Calculated properties

At the DFT-PBEsol level, InAlN₂ (P3m1) (remark: without LO-TO splitting) shows an ω_max(Γ) of 707 cm-1.

According to DFT-PBE, cubic BaZrO3 (Pm-3m) has an a-axis length of 4.231 Å, a crystal density of 6.062 g/cc, a mean nearest-neighbor separation of 2.291 Å, a smallest first-neighbour distance of oxygen of 2.116 Å and a longest center-to-vertex distance in the O coordination polyhedron of 2.116 Å. When it is measured, a = 4.191 Å (diffraction) and the density is 6.24 g/cm³ (cubic perovskite).

At the SevenNet-l3i5 (machine-learned potential) level, InGa2Al3P6 (Cm) (+0.8% uniaxial strain along [001]) shows an atomic volume of 22 Å^3/atom.

According to DFT-PBE, Rb₂GeS₃ (C2/m) (biaxial ε_∥ = -0.5%, (100) plane) has an energy relative to the unstrained structure of 0.362 meV atom⁻¹ and an average in-plane stress (tensile positive) of -0.158 GPa.

According to DFT (LDA), PbHgSe2 (R-3m) (at 1 GPa) has an atomic volume of 24 Å^3/atom.

At the PW91 level, TiVC₂ (P4/mmm) shows a formation energy from the elements of -0.7 eV atom⁻¹.

According to DFT-PBEsol, rorisite (CaFCl) (P4/nmm) has an a-axis length of 3.851 Å, a lattice parameter c of 6.751 Å, a crystal density of 3.135 g/cc, a mean nearest-neighbor separation of 2.536 Å, a smallest first-neighbour distance of calcium of 2.337 Å and a longest center-to-vertex distance in the Ca coordination polyhedron of 2.337 Å. Experiment gives it a = 3.894, c = 6.818 Å.

At the DFT-PBE level, IrNiGeSi (Pm) shows a D(E) averaged from about 0.2 eV below to about 0.2 eV above E_F of 0.297 states/eV per atom.